Simulation summary

According to LDA, thenardite (Na2SO4) in Fddd has a lattice parameter along the a axis of 5.753 Å, a cell length b of 9.540 Å and a cell parameter along the c axis of 12.058 Å. Experimentally, it has a = 5.868, b = 9.829, c = 12.302 Å (diffraction, on the paper's own axes).

At the revPBE+D3 level, ZnAs2 in P2_1/c shows a lattice parameter along the a axis of 9.233 Å, a cell length b of 7.596 Å, a cell parameter along the c axis of 7.944 Å and a ∠(a, c) of 102.45 °. When it is measured, a = 9.287, b = 7.691, c = 8.01 Å (X-ray diffraction, on the paper's own axes).

According to revPBE, Cr23C6 in Fm-3m has a lattice parameter along the a axis of 10.590 Å. In experiments on Cr23C6 (Fm-3m), a = 10.638 Å (cubic).

According to HSE06, Li2In2GeSe6 in Cc has a lattice parameter along the a axis of 12.891 Å, a cell length b of 7.561 Å, a cell parameter along the c axis of 12.803 Å and a ∠(a, c) of 109.60 °. Measurements on Li2In2GeSe6 (Cc) find a = 12.723, b = 7.453, c = 12.67 Å (single crystal, 296 K, single-crystal diffraction, on the paper's own axes).